| compound | symmetry | theory | volume [Å^3/atom] | lab value |
|---|---|---|---|---|
| Li₂VO₅P | C2/c | r2SCAN+U | 10.2 | - |
| GdSeF | P4/nmm | PBE | 18.6 | - |
| MgGd₂Ge₂H | P4/mbm | r2SCAN | 18.7 | - |
| ZnCrO3 | P-1 | r2SCAN+rVV10 | 9.8 | - |
| Ba₄SbSe₂ | Cmmm | r2SCAN+rVV10 | 43.4 | - |
| CuCsO | Cmcm | r2SCAN | 26.1 | volume = 25.60 Å³/atom (diffraction) |
| RbCaSb | P4/nmm | r2SCAN+rVV10 | 40.3 | - |
| NiSe6Cl2 | P-1 | r2SCAN+rVV10 | 25.1 | - |
| AlV₂B₆ | P6/mmm | PBE | 8.1 | - |
| Co₂PO₄F | I4₁/amd | r2SCAN+rVV10 | 11.2 | - |
| rhombohedral UCaO₄ | - | r2SCAN | 12.7 | - |
| Co₆W₅Nb₂ | R3m | r2SCAN | 13.3 | - |